DFT results

MnPSe3 (manganese phosphorus triselenide) [R-3] | MS2 | lattice parameter along the a axis: 6.358 Å | unit-cell parameter c: 21.317 Å; vs measured: a = 6.387, c = 19.996 Å (rhombohedral layered van der Waals, hexagonal setting, diffraction)
Zn2P2S6 [C2/m] | DFT-PBE | atomic volume: 23.5 Å³/atom
monazite-(Nd) (neodymium orthophosphate) | RPBE | atomic volume: 13.1 Å³/atom; vs measured: volume 12.14 Å³/atom (diffraction)
alpha-Mg3Bi2 [P-3m1] | revTPSS | incompressibility: 40 GPa; vs measured: bulk modulus 37 GPa (trigonal CaAl2Si2-type, 300 K, equation of state fit to powder XRD)
orthorhombic antimony(III) selenide [Pnma] | DFT (LDA) | atomic volume: 25.6 Å³/atom; vs measured: volume 26.92 Å³/atom (diffraction)
CdI2-type germanium diiodide | vdW-DF3-opt2 | formation enthalpy: -0.34 eV/atom; vs measured: formation enthalpy -77.83 kJ/mol (powder, 298 K, solution calorimetry)
rock-salt HfN [Fm-3m] | PBE+D3 | longitudinal sound velocity: 5.96 km s⁻¹ | v_T: 3.41 km s⁻¹ | Debye temperature: 492 K; vs measured: Debye temperature 291 K (NaCl type, 298 K, diffraction, X-ray Debye-Waller factors)
Mo2S3 (dimolybdenum trisulfide) [P21/m] | DFT-PBEsol | b-axis length: 3.158 Å | unit-cell parameter c: 8.534 Å | β: 102.62 deg
NbBr5 (niobium pentabromide) [P-1] | r2SCANh | computed E_g (direct): 2.55 eV
Ta4CaO11 [P6322] | r2SCAN+D4 | lattice parameter along the a axis: 6.212 Å | unit-cell parameter c: 12.270 Å; vs measured: a = 6.213, c = 12.265 Å (powder, Guinier X-ray diffraction)
WOF4 (tungsten oxide tetrafluoride) [P-1] | PBE+D3 (remark: D3 may have made this false) | atomic volume: 15.5 Å³/atom; vs measured: WOF4 (C2/m): volume 14.86 Å³/atom (diffraction)
Al2Mg3Si3O12 garnet, r2SCAN-optimized structure | DD-r2SCANH | computed E_g (direct): 9.25 eV; vs measured: band gap 8.7 eV (pyrope, 300 K, normal-incidence specular reflectance)
CrS (chromium monosulfide) [C2/c] | rev-vdW-DF2 | formation enthalpy: -0.57 eV/atom; vs measured: formation enthalpy -155.6 kJ/mol (monoclinic, 298 K)
β-brass (ZnCu) [Pm-3m] | DFT-r2SCAN | C33: 147 GPa | C44: 98.0 GPa | C66: 98.0 GPa; vs measured: C44 82.4 GPa (single crystal)
MgFe2O4 (magnesium ferrite) [Imma] | PBE+U (remark: in the model cell's axes, which needn't be the real crystal's) | C11: 272 GPa | C12: 92.7 GPa | C13: 121 GPa | C33: 240 GPa | C44: 88.9 GPa | C66: 56.9 GPa
triclinic copper(II) tungstate | PBE0 | atomic volume: 11.4 Å³/atom; vs measured: volume 11.10 Å³/atom (diffraction)
TlBiTe2 [R-3m] | B3LYP | computed E_g: 1.29 eV
O'3-sodium nickelate | vdW-DF3-opt2 | C33: 197 GPa | C44: 69.1 GPa | C66: 80.7 GPa
vacancy-ordered layered perovskite cesium bismuth bromide | LAK | formation enthalpy: -1.40 eV/atom
CrB-type niobium monoboride [Cmcm] | vdW-DF-cx | lattice parameter along the a axis: 3.289 Å | b-axis length: 8.707 Å | unit-cell parameter c: 3.161 Å; vs measured: a = 3.297, b = 8.722, c = 3.165 Å (on the paper's own axes)
Ru4CeSb12 [Im-3] | revPBE (remark: in its own antiferromagnetic order) | total magnetic moment per atom: 0.00 μB/atom
layered LiCoO2 [R-3m] | HSE06+D3 | C33: 268 GPa | C44: 79.0 GPa | C66: 164 GPa
spinel mercury chromium sulfide | DFT-HSE06 | total magnetic moment per atom: 0.86 μB/atom; vs measured: saturation moment per atom 0.764 μB (spinel)
Ce3Ga3Ge2O10S3 [P-62c] | DFT-r2SCAN | cohesive energy: 5.48 eV/atom